At the GGA-PBE level, PtCu2Co2 [R3m] shows a theoretical density of 11.60 g/cc, a mean nearest-neighbor separation of 2.558 angstrom, a unit cell dimension a of 2.621 angstrom, a unit cell dimension c of 31.75 angstrom and an average distance from the Co site to its 12 nearest neighbors of 2.596 angstrom.
At the PBE+D3(BJ) level, Al2PAs [R3m] shows a lowest zone-center optical phonon frequency (negative if imaginary) of 86.11 cm^-1.
At the GGA-PBE level, MgCdZn2O4 [Amm2] shows a bulk modulus of 104 GPa.
According to PBE0, K3P [P63/mmc] (+5.4% shear strain between [1-100] and [0001]) has a computed E_gap of 1.53 eV.
According to HSE03, NiN6H12O4 [C2/m] (uniaxially strained by +3.6% along [010]) has a computed E_gap of 3.09 eV.
According to MACE-MPA-0 (machine-learned potential), RbCaInP2 [P-4m2] ((001) biaxial strain, ε = +1.2%) (remark: without LO-TO splitting) has a maximum zone-center phonon frequency (no LO-TO splitting) of 267 cm^-1.
According to GGA-PBEsol, Ba2CuWO6 [Fm-3m] ([110]–[001] shear strain: +2.4%) (remark: doubtful) has a DOS within ~0.2 eV of EF of 0.211 states/eV per atom, a highest spin moment of any atom of 0.611 Bohr magnetons and a total energy per atom referenced to zero strain of 1.921 meV/atom.
According to PBE+D3(BJ), ZnAl2SiO6 [P-3m1] (under an applied pressure of 4.5 GPa) has a unit cell dimension a of 2.894 angstrom, a unit cell dimension c of 13.46 angstrom, a theoretical density of 4.139 g/cc, a mean nearest-neighbor separation of 1.802 angstrom, a shortest Si nearest-neighbour distance of 1.873 angstrom and a distance from Si to its farthest first-shell neighbor of 1.873 angstrom.
At the GGA-PBE level, NbZrCrN3 [I4mm] (remark: not the ground state) shows a theoretical density of 7.087 g/cc, a mean nearest-neighbor separation of 2.087 angstrom, a unit cell dimension a of 3.145 angstrom, a unit cell dimension c of 13.18 angstrom and an average distance from the Nb site to its 6 nearest neighbors of 2.221 angstrom.
At the GGA-PBE level, Ba4AlSn3 [Pmm2] ((001) biaxial strain, ε = +3.6%) shows a unit cell dimension a of 4.864 angstrom, a unit-cell parameter b of 5.480 angstrom, a unit cell dimension c of 12.51 angstrom, a theoretical density of 4.645 g/cc, a mean nearest-neighbor separation of 3.341 angstrom and a shortest Sn nearest-neighbour distance of 2.936 angstrom.
According to PET-MAD-S 1.6 (machine-learned potential), YScN2 [P3m1] has a formation energy of -2.06 eV per atom.
At the GGA-PBEsol level, Cd2SSe [P3m1] ((0001) biaxial strain, ε = -0.5%) shows a strain along the (0001) plane normal of 0.459 %.
According to LDA, MgZnSe2 [P3m1] has an elastic stiffness c13 of 40.15 GPa, an elastic stiffness c33 of 104.8 GPa and an elastic stiffness c44 of 15.86 GPa.
At the rev-vdW-DF2 level, Zr3Se4Te2 [P-3m1] shows a DOS within ~0.2 eV of EF of 0.214 states/eV per atom.
At the GGA-PBEsol level, TiMoCSn [Pmm2] (at 3 GPa) shows a unit cell dimension a of 2.982 angstrom, a unit-cell parameter b of 3.022 angstrom, a unit cell dimension c of 7.462 angstrom, a theoretical density of 6.779 g/cc, a mean nearest-neighbor separation of 2.194 angstrom and a shortest Mo nearest-neighbour distance of 1.961 angstrom.
According to PBE+D3(BJ), Sn2S3Se [P21/m] has an E − E(P2/m ordering) of -1.197 meV/atom.
According to PW91, GeMgO2 [P21/m] (lattice parameters set to SnMgO2 values) has an electron effective mass of 0.53 m0.
At the PET-MAD-S 1.6 (machine-learned potential) level, InGa3Sb4 [Pm] (uniaxially strained by -4.5% along [001]) shows a total energy per atom referenced to zero strain of 14.99 meV/atom and a uniaxial stress (tension positive) of -3.419 GPa.
At the GGA-PBE level, Al6P5As [Pm] shows a mh* (harmonic average over directions) of 0.330 m0.
Experimentally, Bi2O2Se (I4/mmm) at ambient pressure has a volume of 18.49 Å³/atom (diffraction). According to GGA-PBE, Bi2O2Se [I4/mmm] (under an applied pressure of 3 GPa) has a volume of 18.4 A^3/atom.
According to GGA-PBEsol, MnAu [Pm-3m] (remark: not the ground state) has a volume of 15.7 A^3/atom.
At the rev-vdW-DF2 level, W4SSe7 [P3m1] shows a mh* (harmonic average over directions) of 1.066 m0.
At the GGA-PBE level, Li6CdCl8 [Fm-3m] shows a theoretical density of 2.534 g/cc, a mean nearest-neighbor separation of 2.618 angstrom, a unit cell dimension a of 10.47 angstrom and an average distance from the Li site to its 6 nearest neighbors of 2.617 angstrom.
According to GGA-PBE, Ga2TeSe [Fmmm] has a volume of 26.6 A^3/atom.
According to GGA-PBE, In2AlAs2Sb [P3m1] (remark: doubtful) has a Voigt–Reuss–Hill shear modulus of 16.59 GPa, a VRH-averaged elastic modulus E of 44.57 GPa, an elastic stiffness c11 of 68.82 GPa, an elastic stiffness c12 of 45.61 GPa, an elastic stiffness c13 of 25.82 GPa and an elastic stiffness c33 of 95.12 GPa.
According to GGA-PBE, NbTiN2 [P-6m2] has a volume of 10.3 A^3/atom.
According to LDA, Al2NP [P3m1] (under biaxial strain of +1% in the (0001) plane, other dimensions fixed) (remark: without LO-TO splitting) has a maximum zone-center phonon frequency (no LO-TO splitting) of 642 cm^-1.
At the MS2 level, PbCdS2 [Cm] shows a computed minimum vertical band gap of 1.642 eV.
At the GGA-PBE level, PbZnSe2 [I4/mcm] shows a formation energy of -0.48 eV per atom.
At the LDA level, PbZnTe2 [P63mc] shows an electron effective mass of 0.20 m0.
At the PET-OMat-S (machine-learned potential) level, CoPtAl2 [P4/mmm] (under an applied pressure of 6 GPa) shows a volume of 12.8 A^3/atom.
At the GGA-PBE level, Hg2Zn5STe6 [R3m] shows a formation energy of -0.36 eV per atom.